1. VCoSi (space group No. 62), (100) plane strained biaxially by -1%: PBE length of lattice vector a 6.021 Å, lattice parameter b 3.527 Å, cell parameter along the c axis 6.771 Å, mass density 6.373 g/cm^3, ⟨d$_{NN}$⟩ 2.326 Å, shortest Co–neighbor distance in the first coordination shell 2.234 Å [measured: VCoSi (Pnma): a = 5.954, b = 3.596, c = 6.856 Å (293 K, diffraction, on the paper's own axes)]